{"compound": "rock-salt SrS", "space_group": "Fm-3m", "method": "LDA", "GH [GPa]": 37.09, "E_Hill [GPa]": 91.89, "C11 [GPa]": 137.8, "C12 [GPa]": 19.04, "C44 [GPa]": 26.80, "maximum zone-centre phonon frequency ω_max of the modelled cell [cm-1]": 225.6}
{"compound": "Cs6OSe2", "space_group": "P-3m1, no. 164", "method": "PBEsol", "GH [GPa]": 7.54, "E_Hill [GPa]": 19.68, "C11 [GPa]": 30.48, "C12 [GPa]": 9.63, "C13 [GPa]": 11.46}
{"compound": "Zr3HfCN3", "space_group": "Amm2", "method": "PET-MAD-S 1.6 (machine-learned potential)", "GH [GPa]": 149.8, "E_Hill [GPa]": 365.1, "isotropic Poisson ratio (VRH)": 0.219, "polycrystalline longitudinal sound velocity [km s⁻¹]": 6.966, "vt (polycrystal) [km s⁻¹]": 4.180, "elastic Debye temperature θD [K]": 597.1}
{"compound": "Pb2CaMoO6", "space_group": "C2/m, no. 12", "method": "N12", "GH [GPa]": 38.87, "E_Hill [GPa]": 103.7, "isotropic Poisson ratio (VRH)": 0.334, "polycrystalline longitudinal sound velocity [km s⁻¹]": 4.497, "vt (polycrystal) [km s⁻¹]": 2.244}
{"compound": "SrLaCu2P2", "space_group": "P-3m1", "method": "PET-OMAD-S (machine-learned potential)", "GH [GPa]": 49.68, "E_Hill [GPa]": 123.4, "C11 [GPa]": 159.8, "C12 [GPa]": 33.16, "C13 [GPa]": 57.59, "C33 [GPa]": 106.0}
{"compound": "LuHfZr2N", "space_group": "P4/mmm, no. 123", "method": "PET-MAD-S 1.6 (machine-learned potential)", "GH [GPa]": 58.31, "E_Hill [GPa]": 150.2, "C11 [GPa]": 164.4, "C12 [GPa]": 90.15, "C13 [GPa]": 88.66, "C33 [GPa]": 200.5}
{"compound": "MoNiAl2", "space_group": "P4/mmm, no. 123", "method": "HISS", "remark": "doubtful: differences from other cells or methods may come from unequal k-meshes, smearings or other settings", "GH [GPa]": 106.4, "E_Hill [GPa]": 268.3, "C11 [GPa]": 297.6, "C12 [GPa]": 140.8, "C13 [GPa]": 121.5, "C33 [GPa]": 321.2}
{"compound": "In7As2Sb5", "space_group": "R3m, no. 160", "method": "PBEsol", "GH [GPa]": 21.07, "E_Hill [GPa]": 54.75, "C11 [GPa]": 77.05, "C12 [GPa]": 32.12, "C13 [GPa]": 26.68, "C33 [GPa]": 83.96}
{"compound": "PtNiAl2", "space_group": "Cm, no. 8", "method": "MACE-MPA-0 (machine-learned potential)", "GH [GPa]": 52.47, "E_Hill [GPa]": 142.1, "isotropic Poisson ratio (VRH)": 0.353, "polycrystalline longitudinal sound velocity [km s⁻¹]": 4.985, "vt (polycrystal) [km s⁻¹]": 2.373, "elastic Debye temperature θD [K]": 332.0}
{"compound": "TiPdSi", "space_group": "P63mc", "method": "PET-OMat-S (machine-learned potential)", "GH [GPa]": 54.27, "E_Hill [GPa]": 144.5, "C11 [GPa]": 257.6, "C12 [GPa]": 139.9, "C13 [GPa]": 109.7, "C33 [GPa]": 141.1}
{"compound": "rocksalt RbI", "space_group": "Fm-3m, no. 225", "experiment": "shear modulus = 5 GPa, Young's modulus = 13.04 GPa (NaCl structure, polycrystal, 298 K, Voigt-Reuss-Hill average of single-crystal constants, from single-crystal elastic constants), C11 = 25.8 GPa (on a single crystal), C12 = 3.82 GPa (cubic, single crystal, 300 K), C44 = 2.8 GPa (295 K)", "method": "r²SCAN", "GH [GPa]": 5.52, "E_Hill [GPa]": 14.19, "C11 [GPa]": 27.60, "C12 [GPa]": 2.74, "C44 [GPa]": 2.98}
{"compound": "Sr2CdIn3", "space_group": "Cm, no. 8", "method": "PET-OMat-S (machine-learned potential)", "GH [GPa]": 18.68, "E_Hill [GPa]": 47.16, "isotropic Poisson ratio (VRH)": 0.263, "polycrystalline longitudinal sound velocity [km s⁻¹]": 3.175, "vt (polycrystal) [km s⁻¹]": 1.801, "elastic Debye temperature θD [K]": 191.1}